{"formula": "thortveitite-type Sc2Si2O7", "xc": "DFT (LDA)", "computed band gap E_g [eV]": 4.48}
{"formula": "GaAl2As2Sb", "sg": "I-4m2", "xc": "HSE06@PBE", "computed band gap E_g [eV]": 1.68}
{"formula": "α-B", "case": "under biaxial strain of -2% in the (0001) plane", "xc": "r2SCAN+rVV10", "computed band gap E_g [eV]": 1.20, "measured": "unstrained B (phase not stated): band gap 1.5 eV (300 K)"}
{"formula": "LiAg", "sg": "P4/mmm", "case": "1/1 superlattice", "xc": "DFT-r2SCAN", "computed band gap E_g [eV]": 0.00}
{"formula": "antiperovskite Ca3NBi", "sg": "Pm-3m", "xc": "DFT-PBEsol", "computed band gap E_g [eV]": 0.31}
{"formula": "Sr2ZnAs2", "sg": "I4/mmm", "xc": "DFT-PBEsol", "computed band gap E_g [eV]": 0.24}
{"formula": "CdZn2Se2Te", "sg": "P3m1", "xc": "LDA (VWN)", "computed band gap E_g [eV]": 0.37}
{"formula": "InW3", "sg": "Fm-3m", "xc": "rSCAN", "computed band gap E_g [eV]": 0.00}
{"formula": "B2NP", "sg": "P3m1", "case": "under uniaxial strain of +2.4% in the [1-100] direction", "xc": "DFT-PBEsol", "remark": "doubtful: the gap is so narrow that the bands may be crossed or inverted", "computed band gap E_g [eV]": 0.12}
{"formula": "cubic perovskite CsCaF3", "sg": "Pm-3m", "xc": "GW (G₀W₀@LDA)", "computed band gap E_g [eV]": 10.55}
{"formula": "InAlPAs", "sg": "P3m1", "case": "under biaxial strain of +0.75% in the (0001) plane", "xc": "HSE06@PBE", "computed band gap E_g [eV]": 1.92}
{"formula": "AgCuSi", "sg": "P63/mmc", "xc": "DFT-PBE", "computed band gap E_g [eV]": 0.00}
{"formula": "CsO3Cl", "sg": "R3m", "case": "lattice parameters set to RbO3Cl values", "xc": "DFT-HSE06", "computed band gap E_g [eV]": 6.70}
{"formula": "SrAlGeH", "sg": "P3m1", "xc": "HSE06@PBE", "computed band gap E_g [eV]": 1.12}
{"formula": "NaCl-type BaS", "case": "pressure: 4 GPa", "xc": "DFT-PBE", "computed band gap E_g [eV]": 2.10, "measured": "BaS (Fm-3m) at ambient pressure: band gap 3.81 eV (an indirect gap, at an unstated temperature)"}
{"formula": "CrB-type TaB", "xc": "DFT-r2SCAN", "computed band gap E_g [eV]": 0.00, "measured": "band gap 0 eV (a metal, no gap)"}